First-principles data

According to r2SCAN, monoclinic AlCu intermetallic (space group P21/m) has a calculated bandgap of 0.00 eV. Experiment gives AlCu (C2/m) a band gap of 0 eV (metallic, no gap).

According to r2SCAN, trigonal ZrSiC2 (space group P3m1) (+2.4% (0001) biaxial strain) has a volume of 13.7 Å^3/atom.

At the r2SCAN level, orthorhombic InAl3PAs3 (space group Pmm2) (under uniaxial strain of -3% in the [010] direction, other dimensions fixed) shows a mean nearest-neighbour distance of 2.429 Å, a distance from arsenic to the closest atom in its first coordination shell of 2.419 Å and a d_max from As to its first coordination shell of 2.585 Å.

According to r2SCAN, rhombohedral Ca3N2 (calcium nitride) (space group R-3c) has a calculated minimum direct energy gap of 1.384 eV. When Ca3N2 (α, anti-bixbyite, Ia-3) is measured, the band gap is 1.55 eV.

At the PET-OMat-S (machine-learned potential) level, rhombohedral Al7P2As2Sb3 (space group R3m) shows a shear modulus (VRH average) of 33.43 GPa, a polycrystalline Young's modulus (Hill) of 84.54 GPa, a single-crystal elastic constant C11 of 107.3 GPa, a single-crystal elastic constant C12 of 35.99 GPa, a single-crystal elastic constant C13 of 31.85 GPa and a single-crystal elastic constant C33 of 125.0 GPa.

At the LC-ωPBE level, full-Heusler NbFe2Al (space group Fm-3m) (-2% (110) biaxial strain) shows a calculated minimum direct energy gap of 5.440 eV, an energy relative to the unstrained structure of 21.23 meV per atom and a mean in-plane stress (negative in compression) of -13.85 GPa.

According to r2SCAN, monoclinic SrVP2O8 (space group C2/m) has a maximum local spin moment of 0.861 μB.

According to BEEF-vdW, tetragonal NiAu2 intermetallic (space group I4/mmm) (remark: doubtful: the average over energy may be far from the value at the Fermi level itself, and can even change the other way) has an average DOS within approximately ±0.2 eV of the Fermi level of 0.907 states/eV per atom and a ⟨vF⟩ of 3.291 10⁵ m/s.

At the HSE12s level, tetragonal PdAuZn intermetallic (space group I4mm) (remark: doubtful: it relaxed to a cell whose proportions differ from the given one's by over 8%) shows an average DOS within approximately ±0.2 eV of the Fermi level of 0.276 states/eV per atom, a ⟨vF⟩ of 10.20 10⁵ m/s, a shear modulus (VRH average) of 31.07 GPa, a polycrystalline Young's modulus (Hill) of 86.61 GPa, a single-crystal elastic constant C11 of 146.3 GPa and a single-crystal elastic constant C12 of 130.9 GPa.

At the HSE06 level, orthorhombic Cs2NaAlBr3F3 (space group Fmm2) shows a directional harmonic mean hole mass ⟨1/mh*⟩⁻¹ of 1.009 mₑ.

According to PBEsol, rhombohedral tin silicide (Sn7Si9) (space group R3m) has a single-crystal elastic constant C33 of 128.0 GPa, a single-crystal elastic constant C44 of 29.61 GPa, an isotropic Poisson ratio (VRH) of 0.286, an empirical Vickers hardness estimate of 4.592 GPa, a longitudinal sound velocity vl (polycrystalline) of 4.823 km s⁻¹ and a S-wave velocity of the polycrystalline material of 2.638 km s⁻¹.

According to PBEsol, orthorhombic SnZn3Se2Te2 (space group Amm2) (remark: without LO-TO splitting) has a highest optical phonon frequency at Γ of 219 cm-1.

According to PET-OMAD-S (machine-learned potential), rutile germanium dioxide has a shear modulus (VRH average) of 128.8 GPa, a polycrystalline Young's modulus (Hill) of 325.2 GPa, a single-crystal elastic constant C11 of 282.7 GPa, a single-crystal elastic constant C12 of 179.7 GPa, a single-crystal elastic constant C13 of 164.6 GPa and a single-crystal elastic constant C33 of 528.9 GPa. In experiments on it, the shear modulus is 150.8 GPa (rutile structure, 298 K, isotropic average), the Young's modulus is 378 GPa (tetragonal), the C11 is 337.2 GPa (single crystal, ultrasonics), the C12 is 188.2 GPa (rutile structure, 298 K), the C13 is 187.4 GPa (single crystal, ultrasonics) and the C33 is 599.4 GPa (rutile structure, 298 K).

At the sX-LDA level, trigonal HfSeTe (space group P3m1) shows an average DOS within approximately ±0.2 eV of the Fermi level of 0.199 states/eV per atom.

According to r2SCAN, orthorhombic IrAl3 intermetallic (space group Cmcm) has a volumetric mass density of 7.602 g/cc, a mean nearest-neighbour distance of 2.571 Å, a cell length a of 2.991 Å, a b lattice parameter of 9.482 Å, a unit cell dimension c of 8.416 Å and a mean distance between the iridium site and the 9 closest atoms of 2.598 Å.

According to r2SCAN, Y2Pt3PdGa2 (space group P3m1) has a cell length a of 4.349 Å, a unit cell dimension c of 9.111 Å, a volumetric mass density of 11.23 g/cc and a mean nearest-neighbour distance of 2.693 Å.

According to rigid-ion Morse (force field), tetragonal magnesium nickel oxide (MgNiO2) (space group P4/mmm) (remark: without LO-TO splitting) has a highest optical phonon frequency at Γ of 661 cm-1.

At the EAM (force field) level, face-centered cubic palladium (-0.8% (110) biaxial strain) shows an energy relative to the unstrained structure of 1.372 meV per atom and a mean in-plane stress (negative in compression) of -1.863 GPa.

According to HSE06, monoclinic tin lead germanide (SnPbGe10) (space group Cm) has a calculated bandgap of 0.00 eV.

At the r2SCAN level, monoclinic RuAl (ruthenium aluminide) (space group P2/m) (using the AgAl cell parameters) shows a calculated bandgap of 0.00 eV. As measured, unstrained RuAl (Pm-3m) has a band gap of 0 eV (metallic, no gap).

At the r2SCAN level, TaPt6Sn (space group P4/mmm) (remark: without LO-TO splitting) shows a highest optical phonon frequency at Γ of 174 cm-1.

According to PBEsol, CuHg2GaSe4 (space group I-4) (+2.25% shear strain between [110] and [001]) has a lowest zone-centre optic mode frequency (negative when imaginary) of 29.55 cm-1.

At the PET-OMat-S (machine-learned potential) level, cubic ZrNbAl4 intermetallic (space group F-43m) (-0.5% (001) biaxial strain) shows a volume of 16.7 Å^3/atom.

According to r2SCAN, 15R-zinc sulfide (space group R3m) (+1.6% biaxial strain parallel to (0001), zero out-of-plane strain) has a lowest zone-centre optic mode frequency (negative when imaginary) of 50.26 cm-1, a mean electronic dielectric constant ε∞ of 5.387, a directionally averaged long-wavelength refractive index of 2.321 and a birefringence (ne − no) of 0.004. In the lab, unstrained ZnS (phase not stated) shows an electronic permittivity of 5.14 (298 K) and a refractive index of 2.37 (bulk value). In the lab, unstrained ZnS (wurtzite, P63mc) shows a size of the birefringence of 0.004 (single crystal, at 1400 nm).